Computed values

L21 ZrCo2Sn; PBEsol; volume 14.9 Å³/atom; vs measured: volume = 15.13 Å³/atom (diffraction)
HgSb2O6 (space group #162); PBE; volume 13.9 Å³/atom
Si2SnGe (space group #11); PBEsol; volume 24.0 Å³/atom
Al3GaP4 (space group P-43m); r2SCAN; volume 20.4 Å³/atom
RbAu (space group Pm-3m); r2SCAN; volume 34.5 Å³/atom; vs measured: volume = 34.64 Å³/atom (diffraction)
Zr2Pt2Si3Ge (space group #6); PBE; volume 16.6 Å³/atom
In3PAsBi (space group C2); PBEsol; volume 30.2 Å³/atom
LiFe6Ge4 (space group #166); PBEsol; volume 12.2 Å³/atom; vs measured: volume = 13.13 Å³/atom (diffraction)
CsK3Pb2O6 (space group #6); SevenNet-0 (machine-learned potential); volume 21.0 Å³/atom
zircon-type HfSiO4; PBEsol; volume 10.9 Å³/atom; vs measured: volume = 10.73 Å³/atom (diffraction)
NiPd (space group #166); EAM (force field); volume 13.2 Å³/atom
4H-GaSe; r²SCAN+D3(BJ); volume 24.5 Å³/atom; vs measured: volume = 24.41 Å³/atom (diffraction)
La4ScIn3O12 (space group P-1); MACE-MPA-0+D3(BJ) (machine-learned potential); volume 13.9 Å³/atom
Mo (space group Im-3m); PBE; volume 15.8 Å³/atom; vs measured: volume = 15.58 Å³/atom (diffraction)
NiFe (space group Pmma); MACE-MPA-0 (machine-learned potential); volume 11.4 Å³/atom; vs measured: NiFe (P4/mmm): volume = 11.49 Å³/atom (diffraction)
CoRuSi4 (space group #59); PBE; volume 13.9 Å³/atom
BaPbS2O6 (space group #11); PBEsol; volume 15.4 Å³/atom
LiIn2 (space group #164); PBE; volume 23.1 Å³/atom
HgCd2S2Se (space group #156); PBE+D4; volume 26.9 Å³/atom
CsCaBr3 (space group P63/mmc); MACE-MPA-0 (machine-learned potential); volume 40.0 Å³/atom
TaNb5N6 (space group #189); r2SCAN; volume 10.8 Å³/atom
antiferrodistortive SrTiO3; RPBE (remark: doubtful); volume 12.5 Å³/atom; vs measured: volume = 11.84 Å³/atom (diffraction)
Nb2WCN2 (space group P3m1); PBE; volume 10.8 Å³/atom
In4AsP3 (space group P-43m); GFN1-xTB (tight binding); volume 26.9 Å³/atom